Formula; Space group; Case; Method; Remark; Result; experimental value
tetragonal IrTa; P4/mmm; Nb at the Ta position (Nb_Ta), 25% Nb substitution; DFT-r2SCAN; -; N(E) within ~0.4 eV of E_F 0.733 states/eV per atom; -
(1 1 0) tetragonal GaFeZr4 surface; P4/mcc; d_slab = 13.7 Å; DFT-PBEsol; -; N(E) within ~0.2 eV of E_F 1.109 states/eV per atom; -
(0 0 1) monoclinic IrMgO4 surface; P2_1/c; d_slab = 5.0 Å; SG4; -; E_vac − E_F 5.51 eV; -
monoclinic Ga3B3NAs5; P2; neutral vacant As site (Va_As) (site 1 of 3), 24-atom supercell, elemental reference states; DFT (LDA); doubtful: it includes the strain energy of another functional's geometry; formation energy 0.71 eV; -
(1 0 0) tetragonal NiRh4Ir4 surface; I4/mmm; d_slab = 8.0 Å; DFT (LDA); -; N(E) within ~0.2 eV of E_F 1.571 states/eV per atom; -
(0 1 0) monoclinic Sc2Se3 surface; P2_1/m; d_slab = 9.5 Å; HSE03; -; electron affinity (EA) 4.12 eV; -
(1 0 1) tetragonal Ru5ZrSc4 surface; P4/mmm; d_slab = 12.5 Å; AM05; -; N(E) within ~0.2 eV of E_F 0.902 states/eV per atom; -
tetragonal Sn2Co4YGe4; I-42m; -; DFT-PBEsol; -; formation enthalpy -0.42 eV per atom; -
RhSeI; P21/m; sheet, 2 layers; DFT-PBEsol; -; theoretical smallest direct gap 1.005 eV; -
Bi3SbSi6S18; P3; -; DFT-PBEsol; -; atomic volume 25.6 Å3/atom; -
rhombohedral VTi2Hf2N5; R-3m; neutral Hf antisite on the vanadium site (Hf_V), 40-atom supercell, elemental reference states; r²SCAN-L; doubtful: it includes the strain energy of another functional's geometry; formation energy -1.65 eV; -
(11-20) hexagonal HfBe2 surface; P6/mmm; d_slab = 15.1 Å; DFT-HSE06; -; N(E) within ~0.2 eV of E_F 0.556 states/eV per atom; -
monoclinic Ni2PdSe2; C2/m; neutral vacant Ni site (Va_Ni), cell size N_atoms = 40; DFT-r2SCAN; -; N(E) within ~0.4 eV of E_F 0.718 states/eV per atom; -
(10-10) trigonal ZrSc2N3 surface; P-3m1; d_slab = 13.8 Å; DFT-HSE06; -; theoretical band gap E_g 0.00 eV; -
hexagonal Ir3VCa2; P6_3/mmc; -; PET-OMAD-S (machine-learned potential); without LO-TO splitting; highest phonon wavenumber at q = 0 (without LO–TO splitting) 281 cm⁻¹; -
orthorhombic Au2Ag2AsF; Fdd2; -; SevenNet-l3i5 (machine-learned potential); -; lowest optical-branch frequency at the BZ center (negative for an imaginary mode) -124.8 cm⁻¹; -
(1 0 0) monoclinic Zn3CaGe2 surface; C2/m; d_slab = 7.2 Å; r²SCAN+rVV10; -; N(E) within ~0.2 eV of E_F 0.263 states/eV per atom; -
cubic Co4Nb4SiGe3; P-43m; -; DFT-PBEsol; -; static dielectric constant κ 33.5; -
(1 0 0) tetragonal AgSrTeF surface; P4/nmm; d_slab = 10.7 Å; OFR2; -; IP 3.34 eV; -
(1 1 0) tetragonal Pd3RuSc4 surface; P4/mmm; d_slab = 6.8 Å; HISS; doubtful: it includes the strain energy of another functional's geometry; surface formation energy 1.61 J m⁻²; -
monoclinic Ti6Si3N2; C2/m; -; PET-MAD-S 1.6 (machine-learned potential); -; formation enthalpy -0.98 eV per atom; -
CaAgSb; Pnma; -; r²SCAN+D3(BJ)-ATM; -; atomic volume 24.5 Å3/atom; volume = 24.75 Å³/atom (diffraction)
LaCo2P2; P4/nmm; (100) surface, 4.0 Å film; r²SCAN+rVV10; doubtful; magnetic moment 0.14 μB per atom; -
WC-type NbN; -; Fe at the Nb position (Fe_Nb), 1 in every 18 substituted; DFT-PBEsol; -; "N(E) within ~0.4 eV of E_F 0.181 states/eV per atom; electron spin polarization in an energy window around E_F 7.04 %; net magnetic moment of the simulation cell (spin only) 2.704 μ_B; largest on-site spin moment 2.545 μ_B"; -
(1 0 0) tetragonal Ni2CeSi2 surface; I4/mmm; d_slab = 6.0 Å; DFT-r2SCAN; doubtful; E_vac − E_F 3.83 eV; -
(1 1 0) monoclinic CrAs2 surface; C2/m; d_slab = 8.8 Å; DFT-PBEsol; doubtful; N(E) within ~0.2 eV of E_F 0.892 states/eV per atom; -
MgCd2ZnSe4; P3m1; -; SevenNet-l3i5 (machine-learned potential); -; "VRH shear modulus G 16.03 GPa; Young's modulus (Voigt–Reuss–Hill average) 43.19 GPa; stiffness matrix element C11 68.88 GPa; stiffness matrix element C12 37.92 GPa; stiffness matrix element C13 32.58 GPa; stiffness matrix element C33 80.17 GPa"; -
hexagonal BaSi2; P6/mmm; K at the Ba position (K_Ba), 1 in every 12 substituted; DFT-PBEsol; -; substitution energy 1.64 eV; -
(1 0 1) tetragonal Al5Cu4Ni surface; P4/mmm; d_slab = 5.8 Å; DFT (LDA); doubtful; N(E) within ~0.2 eV of E_F 0.415 states/eV per atom; -
trigonal InIr2O6; P-31m; -; DFT-HSE06; -; "N(E) within ~0.4 eV of E_F 0.238 states/eV per atom; electron spin polarization in an energy window around E_F -99.52 %; largest on-site spin moment 0.766 μ_B"; -
(1 1 0) tetragonal Sn2In2Ag surface; I4mm; d_slab = 11.5 Å; HISS; doubtful: it includes the strain energy of another functional's geometry; surface formation energy 0.38 J m⁻²; -
PdF2; Pa-3; -; DFT-r2SCAN; -; N(E) within ~0.4 eV of E_F 0.735 states/eV per atom; -